Mo$_{5}$CuAl$_{4}$ (P4/mmm, #123); r2SCAN meta-GGA; volume per atom: 14.9 A^3/atom
PdN$_{2}$F$_{14}$ (I4/m, #87), (001) biaxial strain, ε = +3%; PET-OMAD-S+D3(BJ) (machine-learned potential); volume per atom: 13.5 A^3/atom
C$_{18}$H$_{18}$Br$_{2}$N$_{2}$O$_{2}$ (P$\bar{1}$, #2); HSE06+D3(BJ); volume per atom: 10.1 A^3/atom [observed: volume 10.70 Å³/atom (296 K, diffraction)]
PbMgZn$_{2}$Te$_{4}$ (P3m1, #156); PET-MAD-S 1.6 (machine-learned potential); volume per atom: 33.7 A^3/atom
TiMo$_{2}$S$_{2}$Se$_{4}$ (P3m1, #156); HSE06+D3(BJ); N(E) within ~0.2 eV of E$_{F}$: 0.139 states/eV per atom
TiMoTaSe$_{6}$ (P3m1, #156); HISS; N(E) within ~0.2 eV of E$_{F}$: 0.325 states/eV per atom
Cr$_{2}$InTaO$_{6}$ (R3, #146); r2SCAN meta-GGA (remark: doubtful: differences from other cells or methods may come from unequal k-meshes, smearings or other settings); maximum atom-resolved spin moment: 3.518 μ_B
CoNiPt2 (P-6m2); r2SCAN meta-GGA; Debye temperature (elastic): 324.4 K
MnCu$_{4}$S$_{5}$ (I$\bar{4}$, #82); MACE-MPA-0 (machine-learned potential); lowest Γ-point phonon frequency excluding acoustic modes (imaginary reported as negative): 75.58 cm^-1
Xe (Im-3m); MACE-MPA-0+D3(BJ) (machine-learned potential); energy relative to fcc: 4.37 meV/atom
LaInHgS3 (Cmcm); PET-OMat-S (machine-learned potential) (remark: without LO-TO splitting); highest optical phonon frequency at Γ: 336 cm^-1
WCo3Si5 (I-4m2), -0.8% biaxial strain in the (001) plane; MS-B86bl; N(E) within ~0.2 eV of E$_{F}$: 0.265 states/eV per atom
Pb$_{3}$STe$_{2}$ (P3m1, #156); GW (G₀W₀@PBE); calculated E$_{g}$ (direct): 1.120 eV
Mg$_{6}$Pd$_{8}$ZnCd (Cmmm, #65); DFT (PBEsol); formation energy per atom: -0.65 eV per atom
rhombohedral vanadium trioxide, +1% biaxial strain in (11$\bar{2}$0), no Poisson relaxation; HSE06 hybrid DFT; magnetization M: 0.80 μB/atom
In2BiSe (Cmmm); DFT (PBEsol); volume per atom: 27.3 A^3/atom